With r2SCAN+D4, we obtain for LiBr·H2O (P2) a cell volume per atom of 13 Å^3/atom. Experimentally, LiH2BrO (Cmcm) has a volume of 12.80 Å³/atom (diffraction).

With r2SCAN+rVV10, we obtain for Li2C8(CO3) (P-6) a cell volume per atom of 10 Å^3/atom.

Calculations on LaBC5 (Cmcm, #63) with DFT-r2SCAN yield a cell volume per atom of 12 Å^3/atom.

Calculations on Ca2YNbO6 (P2_1/c, #14) with DFT-r2SCAN yield a cell volume per atom of 13 Å^3/atom.

Calculations on SrIr2Sb2 (I4/mmm, #139) with DFT-r2SCAN yield a cell volume per atom of 24 Å^3/atom.

Calculations on NH4Cl phase III with DFT-r2SCAN yield a cell volume per atom of 9 Å^3/atom.

Calculations on AgBaTeF (P4/nmm, #129) with r2SCAN+rVV10 yield a cell volume per atom of 24 Å^3/atom.

With DFT-r2SCAN, we obtain for CaCuAl2 (Cmcm, #63) a cell volume per atom of 19 Å^3/atom.

Calculations on CsMo2F7 (P4/mmm, #123) with DFT-r2SCAN yield a cell volume per atom of 18 Å^3/atom.

Calculations on Ca2FeNbO6 (R3, #146) with PBE+U yield a cell volume per atom of 13 Å^3/atom.

With r2SCAN+U, we obtain for MnWO4 (Cmcm, #63) a cell volume per atom of 14 Å^3/atom. In experiments on MnWO4 (P2/c), the volume is 11.58 Å³/atom (diffraction).

Calculations on CsLiCd3S4 (R3m, #160) with DFT-r2SCAN yield a cell volume per atom of 26 Å^3/atom.

Calculations on BaIr (P4/mmm, #123) with DFT-r2SCAN yield a cell volume per atom of 27 Å^3/atom.

Calculations on CeCoZn (P-62m, #189) with DFT-PBE yield a cell volume per atom of 18 Å^3/atom.

Calculations on SiAs2S4 (P-42_1m, #113) with r2SCAN+rVV10 yield a cell volume per atom of 25 Å^3/atom.

Calculations on Na4SnO3 (P-1, #2) with DFT-PBE yield a cell volume per atom of 18 Å^3/atom.

With DFT-r2SCAN, we obtain for LaMoN3 (Pbcm, #57) a cell volume per atom of 15 Å^3/atom.

With r2SCAN+rVV10, we obtain for Cs2CdMn2S4 (P4_2/nnm, #134) a cell volume per atom of 27 Å^3/atom.

With DFT-r2SCAN, we obtain for LiWO3 (R3c) a cell volume per atom of 10 Å^3/atom.

Calculations on NaBa11Nd6Zn36 (Imm2, #44) with DFT-r2SCAN yield a cell volume per atom of 25 Å^3/atom.

With DFT-PBE, we obtain for Bi4O3(PO4)2 (P1, #1) a cell volume per atom of 15 Å^3/atom.

Calculations on HgAu2Ti4N3 (R-3m) with DFT-r2SCAN yield a cell volume per atom of 13 Å^3/atom.

With r2SCAN+rVV10, we obtain for Tl3(CO3)Cl (P6_3/mmc, #194) a cell volume per atom of 21 Å^3/atom.

With DFT-PBE, we obtain for K3BiO4 (P-1, #2) a cell volume per atom of 20 Å^3/atom. As measured, K3BiO4 (P-1) has a volume of 18.71 Å³/atom (diffraction).

With DFT-r2SCAN, we obtain for Ti4PdCd (P4/mmm, #123) a cell volume per atom of 17 Å^3/atom.

Calculations on Cr3CoH5 (I4/mcm, #140) (non-spin-polarized) with DFT-r2SCAN yield a cell volume per atom of 6 Å^3/atom.

Calculations on rutile-type ReO2 with DFT-r2SCAN yield a cell volume per atom of 11 Å^3/atom. In experiments on ReO2 (Pbcn), the volume is 10.41 Å³/atom (diffraction).

Calculations on LiCo2F6 (C2/c, #15) with r2SCAN+U yield a cell volume per atom of 10 Å^3/atom.

With r2SCAN+U, we obtain for TiVF6 (P2_1/c, #14) a cell volume per atom of 14 Å^3/atom.

With r2SCAN+U, we obtain for Fe7O8 (P-1, #2) a cell volume per atom of 11 Å^3/atom.

With r2SCAN+rVV10, we obtain for Tl2CaThTe4 (I-42m, #121) a cell volume per atom of 34 Å^3/atom.

Calculations on Ta2Be2CN2 (R-3m, #166) with DFT-r2SCAN yield a cell volume per atom of 9 Å^3/atom.